vacancy-ordered double perovskite cesium platinum iodide / GGA-PBE / theoretical electronic band gap 0.6 eV; vs measured: band gap = 1.3 eV (powder, experimental gap)
antifluorite magnesium stannide (Fm-3m) / GGA-PBEsol / lattice parameter a 6.746 Å / ρ 3.620 g/cm3 / mean nearest-neighbour distance 2.921 Å / shortest Sn nearest-neighbour distance 2.921 Å / longest Sn–X distance (X = first-shell neighbor) 2.921 Å; vs measured: a = 6.765 Å (antifluorite, 298 K), density = 3.53 g/cm³ (298 K)
HfTiC (R3m) / PET-OMat-S (machine-learned potential) (remark: without LO-TO splitting) / highest-frequency Γ mode without LO–TO splitting 607 cm⁻¹
AlB2-type ZrB2 (P6/mmm) / r²SCAN / 300 K lattice-scattering resistivity in the basal plane 4.854 micro-ohm cm / c-axis electron-phonon resistivity at 300 K 5.952 micro-ohm cm / electron-phonon coupling constant λ 0.126 / electronic mean free path ℓ at 300 K 47.29 nm; vs measured: resistivity = 9.2 μΩ cm (AlB2 type, 293 K), resistivity = 9.2 μΩ cm (hexagonal)
Mg8SiGe3 (Pm-3m) / DFT-LDA / polycrystalline shear modulus in the Voigt-Reuss-Hill approximation 45.00 GPa / E_Hill 107.0 GPa / Γ-point frequency of the computational cell's topmost phonon branch 330.9 cm⁻¹ / energy of mixing ΔE_mix (reference states: Mg2Si and Mg2Ge, both in space group Fm-3m) -0.004 meV/atom / isotropic Poisson ratio (VRH) 0.189 / polycrystalline longitudinal elastic wave velocity vl 6.325 km s⁻¹
B3 beryllium selenide / GGA-PBEsol / polycrystalline shear modulus in the Voigt-Reuss-Hill approximation 53.60 GPa / E_Hill 131.3 GPa / elastic constant C11 130.7 GPa / elastic constant C12 53.74 GPa / elastic constant C44 66.93 GPa / isotropic Poisson ratio (VRH) 0.224
zinc-blende gallium antimonide (F-43m), at 2 GPa / PET-OMAD-S (machine-learned potential) / bulk modulus 57 GPa; vs measured: GaSb (F-43m) at ambient pressure: bulk modulus = 56.43 GPa
CuNiAl3 (P3m1), on the lattice of PtNiAl3 / RPBE / mean density of states in a window of roughly ±0.2 eV centred on EF 0.205 states/eV per atom
ScAlN2 (P4/mmm), +3.6% uniaxial strain along [110] / B3LYP / theoretical Eg (direct) 2.312 eV
cubic gallium arsenide, -2.4% uniaxial strain along [110] / PET-OMAD-S (machine-learned potential) (remark: without LO-TO splitting) / highest-frequency Γ mode without LO–TO splitting 262 cm⁻¹; vs measured: unstrained GaAs (F-43m): highest zone-centre phonon = 269 cm⁻¹ (far-infrared ellipsometry)
Be4TeS3 (P-43m) / PET-OMAD-S (machine-learned potential) / polycrystalline shear modulus in the Voigt-Reuss-Hill approximation 52.57 GPa / E_Hill 129.6 GPa / Γ-point frequency of the computational cell's topmost phonon branch 652.4 cm⁻¹ / energy of mixing ΔE_mix (reference states: BeTe and BeS, both in space group F-43m) 85.15 meV/atom / isotropic Poisson ratio (VRH) 0.233 / polycrystalline longitudinal elastic wave velocity vl 6.699 km s⁻¹
inverse perovskite lithium barium fluoride, +3% uniaxial strain along [001], other dimensions held / WC / elastic strain energy 4.024 meV/atom / tension-positive uniaxial stress 3.829 GPa
Zr3CN2 (P-3m1) / PBEsol+SOC / volume per atom 12 Å^3/atom
half-Heusler ScNiSb, +2.4% uniaxial strain along [001] / mBJ / theoretical electronic band gap 0.2 eV; vs measured: unstrained ScNiSb (F-43m): band gap = 0.38 eV (Arrhenius fit of resistivity)
vacancy-ordered double perovskite rubidium hexabromostannate / HSE06@PBE / theoretical electronic band gap 2.2 eV
ZrGa3 (I4/mmm) / GGA-PBEsol / volume per atom 17 Å^3/atom; vs measured: volume = 17.21 Å³/atom (diffraction)
Li2PdO2 (Immm), -0.75% uniaxial strain along [010] / MACE-MPA-0 (machine-learned potential) / volume per atom 11 Å^3/atom; vs measured: unstrained Li2PdO2 (Immm): volume = 10.41 Å³/atom (diffraction)
ZnSiN2 (R3m), +4.5% biaxial strain in the (11-20) plane / PET-OMAD-S (machine-learned potential) / elastic strain energy 45.15 meV/atom / average in-plane stress (tensile positive) 13.99 GPa
Pb2SnSe3 (I4/mmm) / GGA-PBEsol / elastic constant C44 17.44 GPa / isotropic Poisson ratio (VRH) 0.263 / polycrystalline longitudinal elastic wave velocity vl 3.515 km s⁻¹ / shear sound speed (polycrystalline) 1.993 km s⁻¹ / Debye temperature from elastic constants 218.1 K
cassiterite (tin dioxide) / rev-vdW-DF2 / volume per atom 13 Å^3/atom; vs measured: volume = 11.92 Å³/atom (diffraction)
SnSi3 (P-4m2) / r²SCAN / theoretical Eg (direct) 0.697 eV
D022 titanium trialuminide (I4/mmm) / rev-vdW-DF2 / mean density of states in a window of roughly ±0.2 eV centred on EF 0.447 states/eV per atom / Fermi velocity averaged over the Fermi surface 4.523 10⁵ m/s
NaCl-type scandium antimonide / LDA (VWN) / theoretical electronic band gap 0.0 eV
B2 TaMo / r²SCAN / electron-phonon coupling constant λ 0.272 / electronic mean free path ℓ at 300 K 15.51 nm